formula	symmetry	case	measured	theory	calculated minimum direct band gap [eV]
zinc-blende GaN	-	-	band gap 3.3 eV (zincblende, low temperature)	B3LYP	3.275
PbSe	-	2D slab	-	HSEsol	2.631
Ge6SSe2Te3	C2/m	-	-	HSE06@PBE	0.439
SnPbO2	Cmc21	-	-	MS2	1.647
Sr3SO6	Cmcm	at 2 GPa	-	HSE06@PBE	3.494
Na3BaLuSe4	P-43m	+1.5% uniaxial strain along [001]	-	HSE06@PBE	3.403
WSSe	P-6m2	-1.6% biaxial strain in the (0001) plane	WSSe (alloy, P63/mmc): optical gap 1.77 eV (1 layer, micro-photoluminescence peak)	r2SCAN+rVV10	1.905
Bi3InTe6	-	2D slab	-	HSE06@PBE	1.443
α-NaAlO2	R-3m	+0.5% uniaxial strain along [1-100]	-	PBE0@PBE	7.146
Cd4SeSTe2	Pm	-1.2% biaxial strain in the (001) plane	-	HSE06	0.693
ordered In0.25Ga0.75Se0.625S0.375	P3m1	-0.75% biaxial strain in the (0001) plane	-	HSE06@PBE	1.602
ordered Cd0.5Zn0.5O	P-4m2	+3% shear strain between [110] and [001]	-	r2SCAN	0.365
YGaAl2N4	P3m1	-3% uniaxial strain along [0001]	-	GLLB-SC	4.010
NaLi2F3	Immm	at 6 GPa	-	PBE+D3(BJ)	8.252
ordered Sc0.25In0.25Ga0.5N	Pm	+4.5% uniaxial strain along [100]	-	HSE06	2.290
H3AlSe3	P212121	-	-	HSE06@PBE	2.501
ordered Cd0.5Zn0.5S0.5Se0.5	P3m1	-0.75% biaxial strain in the (0001) plane	Cd0.5Zn0.5S0.5Se0.5 (wurtzite, P63mc): band gap 2.45 eV (film, 300 K, optical transmission)	revTPSS	0.905
wurtzite ZnS	P63mc	-2.4% biaxial strain in the (0001) plane, other dimensions held	unstrained ZnS (2H, P63mc): band gap 3.91 eV (2 K, gap at Gamma)	PBEsol	2.278
AgAuS	Cmcm	-	-	PBE	0.410
zinc-blende GeC	F-43m	+2% biaxial strain in the (001) plane	-	r2SCAN	3.358
zinc-blende Si0.5Ge0.5	-	-	-	GLLB-SC	2.308
Sn3SiGe5C9	P31m	+1% biaxial strain in the (0001) plane	-	PBEsol	1.797
BeCd4Zn3Te8	Pm	-	-	PBE	1.174
YScInN3	Imm2	-2.4% biaxial strain in the (001) plane	-	SCAN	1.661